Calculated properties

thortveitite (scandium pyrosilicate) (C2/m) (+3% biaxial strain parallel to (100)) was studied in HSE, where its computed band gap equals 6.1 eV.
Li<sub>2</sub>MgZnAs<sub>2</sub> (P-4m2) was studied in PET-OMat-S (machine-learned potential), where its polycrystalline shear modulus in the Voigt-Reuss-Hill approximation equals 40.31 GPa, its Hill-averaged Young's modulus equals 95.93 GPa, its elastic stiffness coefficient c<sub>11</sub> equals 107.0 GPa, its elastic stiffness coefficient c<sub>12</sub> equals 22.79 GPa, its elastic stiffness coefficient c<sub>13</sub> equals 25.95 GPa and its elastic stiffness coefficient c<sub>33</sub> equals 100.6 GPa.
Within GGA-PBEsol, Ag<sub>2</sub>MgGeS<sub>2</sub>Te<sub>2</sub> (Fmm2) (remark: without LO-TO splitting) is found to have an ω<sub>max</sub>(Γ) of 314 cm⁻¹.
LiY2AuO2Te2 (P-4m2) was studied in r²SCAN, where its m<sub>e</sub>* equals 0.77 m0.
Sc<sub>3</sub>As<sub>2</sub>S (Immm) (-3% (100) biaxial strain, out-of-plane dimension fixed) was studied in GGA-PBEsol (remark: without LO-TO splitting), where its ω<sub>max</sub>(Γ) equals 331 cm⁻¹.
Within AM05, ScTiCu<sub>4</sub>GaAl (P4/mmm) is found to have an electronic density of states near the Fermi level (within about 0.2 eV) of 0.286 states/eV per atom.
Ga<sub>2</sub>B<sub>2</sub>As<sub>3</sub>Sb (R3m) was studied in MACE-MPA-0 (machine-learned potential), where its incompressibility equals 76 GPa.
Within HSE, CdZn3Se3Te (Cm) is found to have a computed band gap of 1.3 eV.
La<sub>2</sub>Cu (I4/mcm) was studied in LDA (remark: doubtful: it relaxed to a cell whose proportions differ from the given one's by over 8%), where its electronic density of states near the Fermi level (within about 0.2 eV) equals 1.210 states/eV per atom.
CoI<sub>3</sub> (R-3) (6 GPa) was studied in rVV10 (remark: without LO-TO splitting), where its ω<sub>max</sub>(Γ) equals 238 cm⁻¹.
CaSrSTe (R3m) was studied in r²SCAN, where its D<sub>calc</sub> equals 3.992 g/cc, its average nearest-neighbor distance equals 3.031 Å, its lattice parameter a equals 4.375 Å, its c-axis length equals 21.63 Å and its average distance from the Ca site to its 6 nearest neighbors equals 3.055 Å.
Within LDA, PtSSe (P-3m1) (remark: doubtful: it relaxed to a cell whose proportions differ from the given one's by over 8%) is found to have an electronic density of states near the Fermi level (within about 0.2 eV) of 0.219 states/eV per atom.
Within vdW-DF-cx, rock-salt PbSe (Fm-3m) (+1% biaxial strain in the (110) plane) is found to have an average volume per atom of 30 Å^3/atom. Experimentally, unstrained PbSe (Fm-3m) has a volume of 28.67 Å³/atom (298 K, diffraction).
Within GGA-PBEsol, BaFeZnF<sub>6</sub> (P312) is found to have a net magnetization of 0.4 μ_B/atom.
Within GGA-PBEsol, KLiSnS<sub>2</sub> (C2/m) is found to have an incompressibility of 17 GPa.
Within rVV10, HfSeTe (P3m1) (+3.6% strain applied along the [11-20] axis) is found to have an electronic density of states near the Fermi level (within about 0.2 eV) of 0.225 states/eV per atom, a strain energy of 7.927 meV atom⁻¹ and a uniaxial tensile stress (negative in compression) of 2.574 GPa.
Within r2SCAN+SOC, rocksalt mercury(II) selenide is found to have an average volume per atom of 23 Å^3/atom. As measured, HgSe (F-43m) has a volume of 28.07 Å³/atom (diffraction).
Within GGA-PBEsol, InScAl<sub>3</sub>N<sub>5</sub> (R3m) (+1.2% strain applied along the [0001] axis) is found to have a strain energy of 1.713 meV atom⁻¹ and a uniaxial tensile stress (negative in compression) of 3.772 GPa.
Within DSH, Sn<sub>2</sub>TiS<sub>3</sub>Se<sub>3</sub> (P3m1) (1 GPa) is found to have a computed smallest valence-to-conduction band gap at the same k-point of 1.418 eV.
Within r²SCAN, KNaCa2Br6 (R3) (on the lattice of KNaSr2Br6) is found to have a lowest zone-center optical phonon frequency (negative if imaginary) of 40.64 cm⁻¹.
CaInAsO (P6<sub>3</sub>mc) was studied in LDA, where its m<sub>e</sub>* equals 0.11 m0.
lutetium stannate (C2/m) was studied in HSE, where its m<sub>e</sub>* equals 0.40 m0.
Within HSE, La<sub>2</sub>PtS (R-3m) is found to have an E<sub>form</sub> of -1.7 eV per atom.
Rb<sub>2</sub>ZnO<sub>2</sub> (I4/mmm) was studied in LDA, where its reciprocal of the direction-averaged inverse hole effective mass equals 1.719 m0, its polycrystalline shear modulus in the Voigt-Reuss-Hill approximation equals 7.86 GPa, its Hill-averaged Young's modulus equals 22.15 GPa, its elastic stiffness coefficient c<sub>11</sub> equals 47.93 GPa and its elastic stiffness coefficient c<sub>12</sub> equals 29.30 GPa.
Within r2SCAN+rVV10, Au<sub>2</sub>AgZn (P4/mmm) (6 GPa) is found to have an average volume per atom of 16 Å^3/atom.
Within DD-RSH-CAM+SOC, zincblende cadmium(II) telluride (+0.8% strain applied along the [110] axis) is found to have a computed band gap of 1.5 eV. As measured, unstrained CdTe (F-43m) has a band gap of 1.47 eV (direct).
Within r²SCAN, Zr<sub>2</sub>VRe (R-3m) is found to have a polycrystalline shear wave velocity of 2.695 km/s and a Debye temperature from elastic constants of 339.5 K.
ScSb<sub>2</sub>Se<sub>2</sub>S<sub>2</sub>Br (C2/m) was studied in HSE (remark: doubtful: it includes the strain energy of another functional's geometry), where its excess enthalpy over a mechanical mixture of C2/m ScSb<sub>2</sub>S<sub>4</sub>Br and C2/m ScSb<sub>2</sub>Se<sub>4</sub>Br equals -11.96 meV atom⁻¹.
Within GGA-PBEsol, Rb<sub>2</sub>NaInBr<sub>4</sub> (P2/m) is found to have a computed smallest valence-to-conduction band gap at the same k-point of 2.865 eV.
GaB<sub>2</sub>P<sub>2</sub>Sb (P3m1) (20 GPa) was studied in GGA-PBEsol (remark: without LO-TO splitting), where its ω<sub>max</sub>(Γ) equals 837 cm⁻¹.
GeIn2Te4 (R-3m) was studied in rVV10, where its E<sub>form</sub> equals -0.2 eV per atom.
Within r2SCANh, AuSbO<sub>4</sub> (I-4) is found to have a computed smallest valence-to-conduction band gap at the same k-point of 3.459 eV.